KRu₂S₆ in Fd-3m, at 8 gigapascals by CHGNet 0.3.0 (machine-learned potential) -> cell volume per atom 20.1 Å³ per atom
Fe₃MnPtNi in P3m1 by MACE-MPA-0 (machine-learned potential) -> cell volume per atom 12.6 Å³ per atom
BiP₃Se₂Te₄ in Imm2, at 2 gigapascals by PBEsol -> cell volume per atom 23.7 Å³ per atom
cotunnite (PbCl₂) in Pnma, (001) plane strained biaxially by +1.5% by PBEsol -> cell volume per atom 26.0 Å³ per atom; vs lab value: unstrained PbCl2 (Pnma): volume = 25.91 Å³/atom (diffraction)
Ge₃SnZr₂O₉ in Cmmm, at 12 gigapascals by r²SCAN -> cell volume per atom 12.7 Å³ per atom
SnSi3 in R3m, -3% uniaxial strain along [0001] by GFN1-xTB (tight binding) -> cell volume per atom 23.8 Å³ per atom
ordered HgS₀.₅Se₀.₅ in P3m1 by PBEsol -> cell volume per atom 27.3 Å³ per atom
EuRu2Ge2 in I4/mmm by PBE -> cell volume per atom 18.8 Å³ per atom
ordered Hf₀.₅Ti₀.₅O₂ in Pmmm, (001) plane strained biaxially by +2% by PBEsol -> cell volume per atom 11.8 Å³ per atom
LiBi in P4/mmm by r²SCAN -> cell volume per atom 23.9 Å³ per atom
Pb₆SeTe₅ in P-3m1 by GFN1-xTB (tight binding) -> cell volume per atom 29.5 Å³ per atom
ordered Mg₀.₇₅Zn₀.₂₅O in R-3m, (0001) plane strained biaxially by -1% by SevenNet-0+D3(BJ) (machine-learned potential) -> cell volume per atom 9.3 Å³ per atom